First-principles data

tetragonal SrLaMnO4 in I4mm was studied in r2SCAN+U, where its volume equals 13.5 Å3/atom.
Within DFT-PBE, cubic Cu3Co4O12 in Im-3 (ISPIN = 1) is found to have a volume of 9.3 Å3/atom.
Within DFT-r2SCAN, VIBr in Pca21 is found to have a volume of 28.2 Å3/atom.
Within DFT-r2SCAN, tetragonal LaIrC in P42/mmc is found to have a volume of 19.1 Å3/atom.
As measured, CsAuI3 (I4/mmm) has a volume of 41.49 Å³/atom (297 K, diffraction). tetragonal CsAuI3 in I4/mmm was studied in DFT-r2SCAN, where its volume equals 42.8 Å3/atom.
Within DFT-r2SCAN, rhombohedral RbLi2AlF6 in R-3 is found to have a volume of 13.8 Å3/atom.
Within DFT-r2SCAN, orthorhombic CsCu2VSe4 in Pma2 is found to have a volume of 29.9 Å3/atom.
rhombohedral Rb4Fe3Cl12 in R-3m was studied in r2SCAN+U+rVV10, where its volume equals 25.9 Å3/atom.
In experiments on GeO2 (P3121), the volume is 13.54 Å³/atom (298 K, diffraction). Within DFT-r2SCAN, α-quartz GeO2 in P3121 (no spin) is found to have a volume of 13.6 Å3/atom.
Measurements on LiLa2SbO6 (P21/c) find a volume of 12.81 Å³/atom (diffraction). LiLa2SbO6 in P21/c was studied in DFT-HSE06, where its volume equals 12.9 Å3/atom.
cubic Rb2NiI6 in Fm-3m was studied in r2SCAN+rVV10, where its volume equals 36.7 Å3/atom.
Within r2SCAN+D3, tetragonal La3BiO4Cl4 in P4mm is found to have a volume of 19.1 Å3/atom.